Computed values

[an optimally tuned hybrid with spin-orbit coupling] Cs2HfF6 (P-3m1): calculated electronic band gap = 12.41 eV
[r2SCAN] Na2MgSiO4 (Pc): calculated electronic band gap = 4.56 eV
[r²SCANh] CuPt-ordered In0.5Al0.5P (No. 160): calculated electronic band gap = 2.15 eV; vs expt.: In0.5Al0.5P (alloy, F-43m): smallest direct gap 2.61 eV (film, 6e+17 carriers per cm³, p-type cladding layer in laser structure, photoreflectance)
[HSE06] F7InPb2 (No. 8): calculated electronic band gap = 5.02 eV
[r²SCAN+U+rVV10] Mn2O4Sr (No. 11): calculated electronic band gap = 1.59 eV
[PBE0] F6HfMg (No. 123): calculated electronic band gap = 8.19 eV
[HSE06] Li2MgSe4Sn (No. 82): calculated electronic band gap = 2.81 eV; vs expt.: Li2MgSe4Sn (orthorhombic diamond-like, Pmn21): band gap 2.62 eV (powder, 300 K, UV-vis-NIR diffuse reflectance)
[HSE06] RbHgScF6 (Amm2): calculated electronic band gap = 4.53 eV
[DD-r²SCANH with spin-orbit coupling] ordered AuI0.5Br0.5 (No. 113): calculated electronic band gap = 2.53 eV
[HSE06] Ba2BiH (P4/nmm): calculated electronic band gap = 1.09 eV
[r2SCAN] Br6TaTe2 (No. 2): calculated electronic band gap = 1.06 eV
[HSE06] B2BeC2 (No. 6): calculated electronic band gap = 2.35 eV
[r2SCAN] Ga3LiZr5 (No. 167): calculated electronic band gap = 0.00 eV
[r2SCAN] C4FeGd2Mn (No. 6): calculated electronic band gap = 0.00 eV
[HSE06] double perovskite O6ScSr2Ta (No. 14): calculated electronic band gap = 5.14 eV
[HSE06] AlF9H3Y (No. 146): calculated electronic band gap = 10.00 eV
[HSE06] PaRb2Se6Ta (No. 14): calculated electronic band gap = 1.90 eV
[r²SCAN+rVV10] antifluorite dicalcium silicide: calculated electronic band gap = 0.74 eV; vs expt.: Ca2Si (Pnma): band gap 0.9 eV (298 K, from conductivity slope or optical absorption edge, not stated which)
[r2SCAN] Pd3Te2 (Cmcm): calculated electronic band gap = 0.00 eV
[r²SCAN+U] rubidium niobate (No. 160): calculated electronic band gap = 3.05 eV
[HSE06] ClO4TaTh (No. 12): calculated electronic band gap = 5.66 eV
[HSE06] AuCs3O3 (No. 2): calculated electronic band gap = 3.35 eV
[r2SCAN] CHf2Li2N2 (No. 166): calculated electronic band gap = 0.14 eV
[PBEsol] BRh6Ti2 (No. 225): calculated electronic band gap = 0.00 eV